Task: estimate the MACE-MPA-0 (machine-learned potential) result for Ta₂Nb₃CN₄ [P3m1].
Answer: polycrystalline shear modulus in the Voigt-Reuss-Hill approximation 143.2 GPa, VRH-averaged elastic modulus E 379.6 GPa, c11 599.2 GPa, c12 262.7 GPa, c13 211.5 GPa and c33 694.5 GPa

Task: estimate the DFT (PBE) result for ZrSiO₄ [P2/c].
Answer: ΔE_f -2.8 eV per atom
Experimentally, ZrSiO4 (zircon, I41/amd) has a formation enthalpy of -2033.4 kJ/mol, or -3.5125 eV/atom (298 K).

Task: estimate the r2SCAN meta-GGA result for YSc₇N₈ [P2/m] (remark: doubtful: the gap is so narrow that the bands may be inverted).
Answer: directionally averaged hole effective mass (harmonic mean) 0.344 m_e

Q: What does DFT (PBE) give for InGa3As2Sb2 [Amm2]?
A: The bulk modulus is 48 GPa.

Q: What does PBEsol+SOC give for LaAgPb₅ [P4/mmm]?
A: The density of states within about 0.2 eV of the Fermi energy is 0.444 states/eV per atom.

Task: estimate the LAK result for TiVF₆Cl₂ [Fm3̄m].
Answer: density of states within about 0.2 eV of the Fermi energy 1.619 states/eV per atom, spin polarization around the Fermi energy 25.27 % and largest local magnetic moment (spin contribution) 2.176 μ_B

Q: What does DFT (PBEsol) give for Ag3NiAl4 [R3]?
A: The density is 6.723 g/cc, the mean nearest-neighbour distance is 2.542 Å, the lattice constant a is 7.077 Å, the lattice parameter c is 8.373 Å and the mean distance between the silver site and the 13 closest atoms is 2.844 Å.

Q: What does DFT (PBE) give for Ba₂SrZr₂SnO₉ [P3m1] (under 16 GPa pressure)?
A: The average volume per atom is 14 Å^3/atom.

Q: What does PET-MAD-S 1.6+D3(BJ) (machine-learned potential) give for Cd₂STe [P3m1]?
A: The polycrystalline shear modulus in the Voigt-Reuss-Hill approximation is 14.37 GPa, the VRH-averaged elastic modulus E is 39.27 GPa, the c11 is 69.71 GPa, the c12 is 39.31 GPa, the c13 is 35.93 GPa and the c33 is 79.56 GPa.

Q: What does DFT (PBE) give for WGeSi [Ibam] (uniaxial [010] strain of +1.2%)?
A: The density of states within about 0.4 eV of the Fermi energy is 0.189 states/eV per atom.

Task: estimate the DFT (PBE) result for α-CsCl (+1% (001) biaxial strain).
Answer: average volume per atom 38 Å^3/atom
When unstrained CsCl (Pm-3m) is measured, the volume is 34.84 Å³/atom (diffraction).

Q: What does PBE+D3(BJ) give for MoVS₄ [P6̄m2] (uniaxial [11̄00] strain of +2%)?
A: The net spin moment is 0.1 Bohr magnetons per atom.

Task: estimate the MACE-MPA-0 (machine-learned potential) result for VAlO₃ [R3̄] (-4.5% (0001) biaxial strain).
Answer: energy relative to the unstrained structure 51.38 meV atom⁻¹ and average in-plane normal stress (+ tensile, − compressive) -19.58 GPa

Q: What does DFT (PBE) give for β-CuGaO₂ ((100) biaxial strain, ε_∥ = -1.5%, ε_⊥ = 0)?
A: The calculated E_g (direct) is 0.182 eV.
Experimentally, CuGaO2 (Pna21) has an optical gap of 1.47 eV (at an unstated temperature, by diffuse reflectance, on a powder).

Q: What does PET-OMat-S (machine-learned potential) give for NbAl [Cmme]?
A: The ΔE_f is -0.1 eV per atom.

Q: What does GFN1-xTB (tight binding) give for In₄As₃P [P4̄3m] (remark: without LO-TO splitting)?
A: The maximum zone-center phonon frequency (no LO-TO splitting) is 319 cm-1.

Task: estimate the DFT (PBE) result for LiScO2 [P63/mmc] (remark: without LO-TO splitting).
Answer: maximum zone-center phonon frequency (no LO-TO splitting) 905 cm-1

Q: What does MACE-MPA-0 (machine-learned potential) give for TlSbZr₂O₆ [Amm2] (remark: without LO-TO splitting)?
A: The maximum zone-center phonon frequency (no LO-TO splitting) is 689 cm-1.

Task: estimate the GFN1-xTB (tight binding) result for hexagonal GaN (remark: without LO-TO splitting).
Answer: maximum zone-center phonon frequency (no LO-TO splitting) 461 cm-1
As measured, it has a highest zone-centre phonon of 692 cm⁻¹ (300 K, inelastic x-ray scattering).

Q: What does r2SCAN meta-GGA give for CdMnO₂ [R3̄m] (+1.2% (0001) biaxial strain)?
A: The largest local magnetic moment (spin contribution) is 4.517 μ_B.

Task: estimate the DFT (PBEsol) result for NaLiNb₂O₆ [R3] (remark: without LO-TO splitting).
Answer: maximum zone-center phonon frequency (no LO-TO splitting) 893 cm-1

Task: estimate the DFT (PBE) result for Cu₆InBi [Pmm2] (-1.5% (001) biaxial strain).
Answer: lattice constant a 4.199 Å, unit-cell parameter b 5.592 Å, lattice parameter c 5.265 Å, density 9.469 g/cc, mean nearest-neighbour distance 2.601 Å and minimum first-shell distance around Cu 2.503 Å

Task: estimate the LAK result for BaFe₂PAs [I4mm] (uniaxial [110] strain of +3.6%).
Answer: calculated energy band gap 0.0 eV

Q: What does DFT (PBE) give for Li₄Au₃Cu₃Ge₂ [Cm] (+3.6% (010) biaxial strain)?
A: The longest Ge bond length in the first coordination shell is 2.692 Å and the out-of-plane strain normal to (010) is -2.498 %.